Computed values

Crystal; Symmetry; System; Functional; Remark; Result; experiment
Nd2Cr17C3; R-3m; -; DFT-PBE; -; formation energy per atom 0.07 eV/atom; -
Zr2Sn2SSe7; -; two-dimensional crystal, in-plane uniaxial ε = +1.2%, ⊥ shortest lattice translation; DFT-PBEsol; -; "electronic DOS in a window of about ±0.2 eV centered on the Fermi energy 0.191 states/eV per atom; strain-induced change in total energy 0.626 meV/atom; uniaxial stress (tension positive) 0.547 N/m"; -
TiSn2S6; -; sheet; DFT-PBE; -; electron affinity 5.86 eV; -
W2TiGeSi5; No. 107; +1% equibiaxial strain in (001); DFT-PBEsol; -; "electronic DOS in a window of about ±0.2 eV centered on the Fermi energy 0.243 states/eV per atom; strain-induced change in total energy 3.683 meV/atom; half-trace of the in-plane stress tensor (compression negative) 4.208 GPa"; -
hafnium germanate; No. 65; -0.8% equibiaxial strain in (010); DFT-PBEsol; -; V/N 10.8 Å^3/atom; unstrained HfGeO4 (I41/a): volume 10.34 Å³/atom (diffraction)
Ti6CN5; P2/m; +1.5% uniaxial strain along [010]; DFT-PBEsol; doubtful: the average over energy may be far from the value at the Fermi level itself, and can even change the other way; electronic DOS in a window of about ±0.4 eV centered on the Fermi energy 0.383 states/eV per atom; -
NaLiTaNbO6; R3; +1.2% uniaxial strain along [0001]; DFT-PBE; doubtful; hole effective mass (harmonic mean over directions) 3.640 m0; -
β-copper(I) chloride; -; +2% biaxial strain parallel to (0001), zero out-of-plane strain; DFT-PBE; -; "mean nearest-neighbour distance 2.380 Å; shortest bond length from Cu to its first coordination sphere 2.380 Å; first-shell Cu bond distance (max.) 2.390 Å"; -
SnGeSeTe; No. 160; -; rev-vdW-DF2; -; "lattice parameter a 4.230 Å; length of lattice vector c 21.41 Å; D_calc 5.974 g/cc; mean nearest-neighbour distance 2.874 Å"; -
LiCuHBr; No. 160; -; PET-MAD-S 1.6 (machine-learned potential); -; V/N 16.7 Å^3/atom; -
Cs2HfMgBr6; P-3m1; -; RPBE; -; formation energy per atom -1.66 eV/atom; -
Mn2O3; Ia-3; +0.75% uniaxial strain along [001]; DFT-PBEsol; -; "D_calc 5.062 g/cc; mean nearest-neighbour distance 1.918 Å; shortest bond length from Mn to its first coordination sphere 1.910 Å; first-shell Mn bond distance (max.) 2.229 Å; strain averaged over the two transverse directions -0.230 %"; unstrained Mn2O3 (α, Ia-3): density 4.89 g/cm³ (298 K)
VPtTe4; No. 10; shear strain of +2.25% between the [100] and [010] directions; PBE+D3(BJ); -; "electronic DOS in a window of about ±0.2 eV centered on the Fermi energy 0.586 states/eV per atom; degree of spin polarisation around E_F 45.48 %; largest local spin magnetic moment μ_spin 1.612 Bohr magnetons; strain-induced change in total energy 1.149 meV/atom; shearing stress 0.681 GPa"; -
Co3NiSi8; No. 139; -; revTPSS; -; V/N 12.5 Å^3/atom; -
WSiC2; No. 156; P3m1 atomic arrangement with 12% mixed pairs; DFT (r2SCAN); -; "electronic DOS in a window of about ±0.4 eV centered on the Fermi energy 0.322 states/eV per atom; energy relative to the ordered P63mc structure -146.4 meV/atom"; -
GaAlO3; No. 148; with the lattice vectors of GaFeO3; DFT-PBE; -; calculated bandgap energy 3.19 eV; GaAlO3 (alloy, R-3c): band gap 6.45 eV (film, XPS energy-loss onset)
Y2Sc3Al2InN8; No. 25; shear strain of +1.8% between the [100] and [010] directions; DFT-PBE; -; effective mass of electrons 0.33 m0; -
klockmannite copper(II) selenide; No. 194; +0.8% strain applied along the [0001] axis; PET-OMat-S (machine-learned potential); -; "strain-induced change in total energy 0.444 meV/atom; uniaxial stress (tension positive) 0.872 GPa"; -
YGaN2; No. 123; with the lattice vectors of YInN2; DFT-PBE; -; "mean nearest-neighbour distance 2.412 Å; mean Ga-site bond distance (CN = 6) 2.412 Å"; -
Hf2Zr3In; No. 187; -; DFT (LDA); -; electronic DOS in a window of about ±0.2 eV centered on the Fermi energy 0.898 states/eV per atom; -
MgPbO3; No. 161; -; SCAN; -; calculated minimum direct band gap 1.108 eV; -
Zr3C2; No. 194; -; PET-MAD-S 1.6 (machine-learned potential); -; V/N 16.0 Å^3/atom; -
NiAs-type chromium antimonide; -; -; DFT-PBE; -; "electronic DOS in a window of about ±0.2 eV centered on the Fermi energy 0.579 states/eV per atom; average electron speed at the Fermi level 4.545 10⁵ m/s; degree of spin polarisation around E_F 25.14 %; largest local spin magnetic moment μ_spin 2.644 Bohr magnetons"; ordered moment 2.7 μB (hexagonal, for Cr, neutron diffraction)
NbWTi2O8; No. 71; +4.5% strain applied along the [100] axis; WC; -; electronic DOS in a window of about ±0.4 eV centered on the Fermi energy 0.627 states/eV per atom; -
θ-Al2O3; C2/m; +2% uniaxial strain along [001]; DFT-PBEsol; -; "hole effective mass (harmonic mean over directions) 4.082 m0; strain-induced change in total energy 3.041 meV/atom; uniaxial stress (tension positive) 5.292 GPa"; -
BaSrHf2O6; P4/mmm; -; DFT-PBEsol; -; effective mass of electrons 0.45 m0; -
InGa2P3; Imm2; -; LAK; doubtful: it includes the strain energy of another functional's geometry; formation energy per atom -0.53 eV/atom; -
orthorhombic-I ZrO2; Pbca; on the lattice of TiO2; DFT-PBE; -; "mean nearest-neighbour distance 2.047 Å; mean Zr-site bond distance (CN = 6) 2.135 Å"; -
rock-salt CdTe; Fm-3m; -; r2SCAN+D4; -; calculated bandgap energy 0.00 eV; CdTe (F-43m): band gap 1.49 eV (300 K)
Ta3WC4; No. 221; -; DFT-PBEsol; -; compression modulus 357 GPa; -
W4MoC5; No. 8; P = 5 GPa; PET-MAD-S 1.6 (machine-learned potential); -; V/N 10.3 Å^3/atom; -
6H-silicon carbide; -; -0.5% strain applied along the [11-20] axis; GFN1-xTB (tight binding); doubtful; effective mass of electrons 0.61 m0; unstrained SiC (6H, P63mc): electron mass 0.69 m_e